Simulation summary

| Compound | Symmetry | Case | Method | Atomic volume [Å^3/atom] | experiment |
|---|---|---|---|---|---|
| C4Cl4S3 | P-1, No. 2 | at 3 GPa | r2SCAN+D3(BJ) | 18 | C4Cl4S3 (P-1) at ambient pressure: volume 21.18 Å³/atom (180 K, diffraction) |